GeSbTe3 (space group R3m, no. 160) | r2SCAN+rVV10 | DOS near E_F (about ±0.2 eV) 0.462 states/eV per atom
Rh2Y2Mg (space group Immm, no. 71), at 6 GPa | DFT (r2SCAN) | atomic volume 19.7 A^3/atom
InHg2CuSe4 (space group I-4, no. 82), +0.5% biaxial strain in the (001) plane | DFT (r2SCAN) (remark: without LO-TO splitting) | ω_max(Γ) 208 cm^-1
GaZnAg2 (space group Cmmm, no. 65) | hybrid DFT (HSE06) (remark: doubtful: it relaxed to a cell whose proportions differ from the given one's by over 8%) | DOS near E_F (about ±0.2 eV) 0.278 states/eV per atom | Fermi velocity averaged over the Fermi surface 10.77 10⁵ m/s
CsMgBr3 (space group P63/mmc) | DD-r2SCANH | calculated bandgap energy 6.96 eV
NiMgO2 (space group Pmmm, no. 47) | DD-r2SCANH | largest single-site spin moment (m_max) 1.643 Bohr magnetons
ferroelectric TaLiO3, +3% uniaxial strain along [0001] | PET-OMat-S (machine-learned potential) (remark: without LO-TO splitting) | ω_max(Γ) 874 cm^-1
MgZnS2 (space group P-4m2), -1% biaxial strain in the (001) plane | PET-OMat-S (machine-learned potential) | atomic volume 21.5 A^3/atom
ZnNiRhCa2 (space group Imm2, no. 44), at 9 GPa | PET-OMat-S (machine-learned potential) | frequency of the lowest Γ-point optical mode (negative values denote imaginary frequencies) 117.7 cm^-1
Zn2HgCaTe4 (space group I-4, no. 82) | DFT (PBEsol) | elastic Debye temperature θ_D 136.7 K
Al6P5As (space group C222, no. 21), +2.4% uniaxial strain along [010] | DFT (PBEsol) | atomic volume 21.1 A^3/atom
Rb2KNbO4 (space group I-42m) | DFT (PBEsol) | unit-cell edge length a 5.675 Å | c 11.44 Å | crystallographic density D_x 3.306 g/cm³ | mean NN distance 2.184 Å
β-Ga2O3 (space group C2/m), +2.4% biaxial strain in the (100) plane | r2SCAN+D4 | atomic volume 10.6 A^3/atom; vs lab value: unstrained Ga2O3 (C2/m): volume 10.44 Å³/atom (273 K, diffraction)
Rb2CdZnF6 (space group Fm-3m) | MS2 | atomic volume 15.5 A^3/atom
hexagonal InN | DFT (r2SCAN) | atomic volume 15.6 A^3/atom; vs lab value: volume 15.39 Å³/atom (diffraction)
AuV4 (space group I4/m, no. 87), on the lattice of Ta4Au | hybrid DFT (HSE06) | frequency of the lowest Γ-point optical mode (negative values denote imaginary frequencies) -215.0 cm^-1
CoRuMo6 (space group Pm-3, no. 200) | r2SCAN+rVV10 | magnetization M 0.36 Bohr magnetons per atom
ordered SrAg4Zn0.5Hg0.5 (space group P-6m2, no. 187) | optB88-vdW | DOS near E_F (about ±0.4 eV) 0.378 states/eV per atom | highest zone-center phonon frequency of the computed cell 216.2 cm^-1
HfGeO4 (space group I4_1/a, no. 88) | DFT (r2SCAN) (remark: without LO-TO splitting) | ω_max(Γ) 800 cm^-1
AlLaS2 (space group Pmn2_1, no. 31) | AM05 | heat of formation -1.41 eV per atom
Nb4GeC2Sb (space group P-6m2, no. 187) | PET-OMAD-S (machine-learned potential) | bulk modulus 176 GPa
ZrMg6S8 (space group Fm-3m, no. 225) | DFT (PBEsol) | frequency of the lowest Γ-point optical mode (negative values denote imaginary frequencies) 86.94 cm^-1 | ⟨ε_∞⟩ 6.184 | isotropic average of the lattice thermal conductivity tensor at room temperature 3.838 W/mK | direction-averaged lattice contribution to the thermal conductivity at room temperature with every element isotopically pure 3.885 W/mK | long-wavelength index of refraction (isotropic average) 2.487 | refractive index difference n_e − n_o 0.000
SnZn6Nb (space group P4/mmm, no. 123) | MACE-MPA-0 (machine-learned potential) | heat of formation 0.04 eV per atom
B2Ga2Al3P7 (space group R3m, no. 160) | PET-OMat-S (machine-learned potential) | atomic volume 18.2 A^3/atom